DFT results

MnRh5Cu2 in I4/mmm, (100) surface, 9.4 Å film / GGA-PBEsol / work function 5.0 eV
BeCd$_2$SeTe$_2$ (100) in No. 119, 4.2 Å film / r²SCAN / ionization energy 5.4 eV
chalcopyrite MgSiAs$_2$, substitutional Pt impurity at the Si site, 1 in 16 / WC (remark: doubtful: it includes the strain energy of another functional's geometry) / substitution energy 2.1 eV
scheelite-type LiBiF$_4$ (101), 14.3 Å film / r²SCAN / electron affinity 1.6 eV
Sr$_2$CN$_2$F$_2$ (11$\bar{2}$0) in No. 164, 10.0 Å film / GAM / electron affinity 1.2 eV
Zr$_3$TiAs$_4$ in No. 156, neutral As vacancy (site 2 of 4), 32-atom cell, from the pure elements / SG4 / formation energy 3.9 eV
CdI$_2$ in No. 164, 2D form, 2 layers / HISS+SOC / calculated smallest direct gap 3.645 eV; vs observed: CdI2 (P63mc): smallest direct gap = 3.8 eV (at an unstated temperature, by optical reflectivity, on a single crystal)
purple gold (AuAl$_2$), substitutional Ti impurity at the Au site, 1 in 8 / MVS / density of states within about 0.4 eV of the Fermi level 0.316 states/eV per atom
ZrTi$_4$Ir (010) in No. 12, 4.5 Å film / GGA-PBEsol / work function 4.1 eV
Y$_2$FeNiGe$_4$ (010) in No. 38, 6.1 Å film / HSE / calculated band gap 0.0 eV
Nb$_2$W$_2$SeTe$_7$ in No. 156 / rSCAN / density of states within about 0.4 eV of the Fermi level 0.481 states/eV per atom
Cd$_2$HgSSe$_2$ (100) in No. 36, 12.8 Å film / MS1 / electron affinity 4.4 eV
PtS$_2$ in No. 61, 2D form, 1 layer / TPSS / ionization energy 5.7 eV
Y4Zr3O12 in P-1, P substituting for O (site 1 of 6), 1 in 24 / revPBE0 / calculated gap between filled and empty levels 2.478 eV / net spin moment of the cell 1 μB / largest spin moment on one atom 0.445 μB
CdBiO$_3$ in No. 146 / r²SCAN / elastic constant C44 33.79 GPa / Poisson's ratio (Hill average) 0.351 / longitudinal speed of sound in a polycrystal 4.440 km/s / transverse speed of sound in a polycrystal 2.126 km/s / elastic Debye temperature 292.4 K
KTlCdSiS$_4$ in No. 23 / r²SCAN (remark: doubtful) / electron effective mass 0.83 electron masses